According to HSE06@PBE, the (11-20) surface of Zn2SSe (R3m) (3.9 Å film) has a computed E_gap of 3.71 eV.
At the DFT (PBE) level, LaYO3 (P2_1/m, #11) shows a computed E_gap of 4.00 eV.
At the PBE+D3(BJ) level, the (100) surface plane of AlGaN2 (P-4m2, #115) (4.7 Å film) shows a computed E_gap of 1.37 eV.
According to HSE06 hybrid DFT, IrSbS (Pmn2_1, #31) has a computed E_gap of 1.28 eV.
At the GLLB-SC level, the (10-10) surface of HgTe (P3221) (15.1 Å film) shows a computed E_gap of 1.52 eV. Experiment gives bulk HgTe (zincblende, F-43m) a band gap of 0.0 eV (298 K, zero-gap, direct).
At the DFT-LDA level, MgCdZn2Se4 (Cm, #8) shows a computed E_gap of 1.09 eV.
According to DFT (PBE), a sheet of BiSbBr6 has a computed E_gap of 2.55 eV.
At the HSE06 hybrid DFT level, ScTaO4 (I-4m2) shows a computed E_gap of 4.16 eV.
At the optB88-vdW level, PbGeSi4 (P3m1, #156) shows a computed E_gap of 0.00 eV.
At the HSE06 hybrid DFT level, Ge2Sc2Se5 (P-3m1, #164) shows a computed E_gap of 1.20 eV.
At the r2SCAN meta-GGA level, the (110) surface plane of InP (6.3 Å film) shows a computed E_gap of 0.94 eV. Measurements on bulk InP (F-43m) find a band gap of 1.42 eV.
According to HSEsol, the (010) surface of brookite TiO2 (Pbca) (9.3 Å film) has a computed E_gap of 4.06 eV. When bulk TiO2 (brookite, Pbca) is measured, the band gap is 3.2 eV.
At the rSCAN level, a sheet of HfZrSe2Te2 shows a computed E_gap of 0.00 eV.
At the HSE06@PBE level, the (11-20) surface plane of wurtzite ZnS (3.8 Å film) shows a computed E_gap of 4.24 eV. As measured, bulk ZnS (2H, P63mc) has a band gap of 3.91 eV (2 K, gap at Gamma).
At the DFT (PBE) level, a sheet of BiSbIBr5 shows a computed E_gap of 2.47 eV.
According to DFT (PBEsol), W2MoS6O3 (Cmmm, #65) has a computed E_gap of 0.00 eV.
According to PBEsol+D3, a sheet of Zn2NCl (P3m1, #156) (4 layers) has a computed E_gap of 0.00 eV. Experimentally, bulk Zn2NCl (Pna21) has a band gap of 3.21 eV.
At the DFT (PBE) level, the (110) surface of B2 CoFe (Pm-3m) (8.0 Å film) shows a computed E_gap of 0.00 eV. Experiment gives bulk CoFe (phase not stated) a band gap of 0 eV (metallic, no gap).
According to HSE06@PBE, Y2HfZrO7 (Imma, #74) has a computed E_gap of 4.76 eV.
At the LDA (VWN) level, BaSrTiSnO6 (F-43m, #216) shows a computed E_gap of 3.18 eV.
According to DFT (PBEsol), Ba2SrSn3O9 (P-3m1, #164) has a computed E_gap of 0.39 eV.
According to GLLB-SC, the (100) surface of KLi2PS4 (I-42m) (6.5 Å film) has a computed E_gap of 4.91 eV.
At the DFT (PBEsol) level, Sn2SiGeO8 (Immm, #71) shows a computed E_gap of 1.06 eV.
According to DFT-LDA, the (11-20) surface of CuPt-ordered InAlP2 (R3m) (6.0 Å film) has a computed E_gap of 0.52 eV. In the lab, Al0.5In0.5P (alloy, F-43m) shows a smallest direct gap of 2.69 eV (film, 5 K).